According to DFT-r2SCAN, Nb3Ru5Ni4 in Pmmm (-3% equibiaxial strain in (100)) has a distance from Nb to its farthest first-shell neighbor of 2.700 Å and an ε_⊥ (normal to the (100) plane) of 3.128 %.
At the DFT-r2SCAN level, TiTa2Mo in P4/mmm shows a N(E) within ~0.2 eV of E_F of 1.280 states/eV per atom, an average v_F of 3.990 10⁵ m/s and a total-energy difference E − E_Immm of 12.30 meV per atom.
According to DFT-PBEsol, RbAuTeSe2 in C2/c has a wavenumber of the lowest-lying optical phonon at the Brillouin zone centre (negative if imaginary) of 23.47 cm-1.
According to HSEsol, SnPtO4 in Cmmm (+1.5% biaxial strain in the (100) plane) has an average volume per atom of 11.4 Å³ per atom.
According to rev-vdW-DF2, Zr2TiS2Se4 in P3m1 (remark: doubtful: it includes the strain energy of another functional's geometry) has a heat of formation of -1.39 eV per atom.
According to DFT (LDA), C14H12F12I2N2 in P-1 (at 6 GPa) (remark: doubtful) has a harmonic average of the effective mass of holes over crystal directions of 2.194 mₑ.
According to DFT-PBEsol, Sc2Fe17 in R-3m has a theoretical bandgap of 0.00 eV.
At the GLLB-SC level, C14H14N4O6 in P-1 (at a pressure of 1.5 GPa) shows a theoretical bandgap of 4.08 eV.
At the PBEsol+D3(BJ) level, SrMgAg2In2 in P-3m1 (remark: doubtful: it includes the strain energy of another functional's geometry) shows a heat of formation of -0.26 eV per atom.
At the MACE-MPA-0 (machine-learned potential) level, TaCo4 in I4/m (remark: doubtful: it relaxed to a cell whose proportions differ from the given one's by over 8%) shows an arithmetic mean of the Voigt and Reuss shear moduli of 91.49 GPa, a Hill-averaged Young's modulus of 240.0 GPa, a c11 of 329.7 GPa, a c12 of 151.1 GPa, a c13 of 175.5 GPa and a c33 of 256.5 GPa.
At the DFT-r2SCAN level, Sr2NiTaO6 in Fm-3m ((111)-layered antiferromagnetic order) shows an average volume per atom of 12.0 Å³ per atom.
According to DFT-HSE06, CsZn2I5 in C2 has a theoretical lowest direct bandgap of 4.189 eV, an arithmetic mean of the Voigt and Reuss shear moduli of 3.07 GPa, a Hill-averaged Young's modulus of 7.85 GPa, a ν_VRH of 0.277, a speed of sound (longitudinal, polycrystalline) of 1.553 km s⁻¹ and a polycrystalline shear wave velocity of 0.863 km s⁻¹.
At the vdW-DF-C09 level, α-B in R-3m (+1.6% uniaxial strain along [11-20]) shows a theoretical lowest direct bandgap of 1.948 eV. In the lab, B (amorphous) shows a smallest direct gap of 1.38 eV (film, from spectral dependence of imaginary permittivity, optical constants).
At the DFT-PBEsol level, VFe2C in Pna21 shows a N(E) within ~0.4 eV of E_F of 0.973 states/eV per atom, a spin polarization P close to the Fermi level of -14.58 % and a highest spin moment of any atom of 0.696 μ_B.
At the WC level, Ba2BiCl in R-3m shows a theoretical lowest direct bandgap of 0.949 eV.
According to PBEsol+DMFT, cubic BaFeO3 (uniaxially strained by -2.4% along [111]) has a largest long-lived d-shell local moment in the paramagnetic state of 3.792 μ_B and a highest instantaneous on-site magnetic moment of the d electrons of 3.950 μ_B.
At the DFT-r2SCAN level, Tl2MnSnTe4 in I-42m shows an average volume per atom of 33.3 Å³ per atom. In the lab, Tl2MnSnTe4 (I-42m) shows a volume of 31.72 Å³/atom (175 K, diffraction).
At the rVV10 level, Pt2Se3 in R-3m shows a heat of formation of -0.18 eV per atom.
According to HSEsol, MgAl2S4 in R-3m has a theoretical bandgap of 2.90 eV. Measurements on MgAl2S4 (Pnma) find an optical gap of 4.33 eV (at 13 K, by optical absorption, on a single crystal).
At the DFT-PBEsol level, Cr5Al2CN2 in R-3m ((11-20)-layered antiferromagnetic order) shows an average volume per atom of 10.4 Å³ per atom.
According to DFT-r2SCAN, TiIrSi in Pnma has an elastic Debye temperature θ_D of 451.1 K.
According to DFT-HSE06, Ca2IrBiO6 in R-3 (remark: doubtful: the run may have ended in a false, metastable or unconverged electronic or spin state; without LO-TO splitting) has a highest phonon wavenumber at q = 0 (without LO–TO splitting) of 633 cm-1.
At the DFT (LDA) level, BaHTeI in P6_3mc (remark: doubtful: it relaxed to a cell whose proportions differ from the given one's by over 8%) shows an average volume per atom of 32.7 Å³ per atom.
According to DFT-PBEsol, CdNi2 in Pnma has an average volume per atom of 13.0 Å³ per atom.